Calculated properties

We ran rigid-ion Morse (force field) on GeSi2O6 in C2 (+1% biaxial strain in the (001) plane) and found that its strain-induced change in total energy is 0.626 meV per atom and its direction-averaged in-plane stress σip (positive for tension) is 0.717 GPa. We ran WC on orthorhombic Ni3Cu in No. 65 (remark: doubtful: it includes the strain energy of another functional's geometry) and found that its heat of formation is 0.0 eV per atom. We ran revPBE on high cristobalite (silicon(IV) oxide) and found that its volume is 17 Å3/atom. In the lab, it shows a volume of 15.04 Å³/atom (diffraction). When orthorhombic Ga3AlAs4 in No. 38 is calculated with GGA-PBEsol, the lattice parameter along the a axis is 4.027 Å, the b lattice parameter is 8.047 Å, the lattice constant c is 11.36 Å, the theoretical density is 4.834 g/cm³, the average nearest-neighbor distance is 2.461 Å and the min. As–1NN distance is 2.457 Å. We ran GGA-PBE on tetragonal NiCu2Zn in No. 123 and found that its mean density of states in a window of roughly ±0.2 eV centred on EF is 0.279 states/eV per atom and its average electron speed at the Fermi level is 6.339 10⁵ m/s. When a sheet of HfS2 is calculated with HSE, the valence band maximum below the vacuum level is 7.0 eV. When gray selenium (Se) (+2.4% isotropic strain within the (0001) plane) is calculated with r²SCAN+D3(BJ), the directional harmonic mean hole mass ⟨1/mh*⟩⁻¹ is 0.412 mₑ, the strain-induced change in total energy is 0.558 meV per atom and the direction-averaged in-plane stress σip (positive for tension) is 0.461 GPa. In the lab, unstrained Se (trigonal, P3121) shows a hole mass of 1.4 m_e (density-of-states). We ran LDA on D022 TaAl3 in I4/mmm and found that its mean density of states in a window of roughly ±0.2 eV centred on EF is 0.165 states/eV per atom, its average electron speed at the Fermi level is 3.428 10⁵ m/s, its VRH shear modulus G is 116.5 GPa, its Hill-averaged Young's modulus is 275.9 GPa, its c11 is 275.9 GPa and its c12 is 107.1 GPa. When rhombohedral LuGa3O6 in No. 146 is calculated with r²SCAN, the electron effective mass is 0.29 mₑ. We ran GGA-PBEsol on trigonal SnSi7C8 in No. 156 (-1% axial strain in the [0001] direction) and found that its volume is 11 Å3/atom. When tetragonal Al3NSb2 in No. 119 is calculated with GGA-PBE, the mean density of states in a window of roughly ±0.2 eV centred on EF is 0.213 states/eV per atom. We ran HSE06@PBE on a freestanding sheet of In2GaSe2S (+1.5% uniaxial strain along the shortest lattice vector) and found that its electron affinity (EA) is 4.2 eV. We ran r²SCAN on rhombohedral Ga2LuAlO6 in No. 146 (-2% axial strain in the [0001] direction) and found that its calculated bandgap is 4.0 eV. When trigonal NbPtSe2Te2 in No. 156 is calculated with GGA-PBE (remark: doubtful: it includes the strain energy of another functional's geometry), the heat of formation is -0.5 eV per atom. We ran r²SCAN on tetragonal Pb2Mg3As2O2 in No. 139 and found that its volume is 18 Å3/atom. We ran PBE+D3(BJ) on trigonal AuSbPI in No. 156 and found that its heat of formation is 0.1 eV per atom. We ran GLLB-SC on Ba2TiSnO6 in Fm-3m (+2.25% biaxial strain in the (110) plane, other dimensions held) and found that its calculated bandgap is 4.3 eV. When orthorhombic bismuth selenide iodide in No. 62 (+0.8% axial strain in the [010] direction) is calculated with PBE+D3(BJ), the strain-induced change in total energy is 0.254 meV per atom and the axial stress under uniaxial loading (tensile positive) is 0.321 GPa. When rhombohedral LiSbO2 in No. 166 is calculated with LDA (remark: without LO-TO splitting), the highest Γ-point phonon frequency is 424 cm-1. When pyrochlore Y2Mn2O7 (alternating spin-up and spin-down (001) planes) is calculated with GGA-PBEsol, the theoretical density is 5.556 g/cm³ and the average nearest-neighbor distance is 1.965 Å. When trigonal carborundum in No. 156 is calculated with non-SCC DFTB (tight binding), the volume is 11 Å3/atom. Measurements on SiC (51-layer polytype, R3m) find a volume of 10.34 Å³/atom (diffraction). When InGaS2 in P-6m2 is calculated with r²SCAN+D3(BJ), the volume is 24 Å3/atom. When rock-salt zirconium(II) oxide in No. 225 is calculated with revPBE (remark: doubtful), the average electron speed at the Fermi level is 6.498 10⁵ m/s. We ran r²SCAN+D3(BJ)-ATM on wurtzite boron nitride (+0.8% isotropic strain within the (10-10) plane) and found that its lowest optical phonon frequency at Γ (imaginary shown as negative) is 485.2 cm-1 and its average ε∞ is 4.474. As measured, unstrained BN (zincblende, F-43m) has an electronic permittivity of 4.5.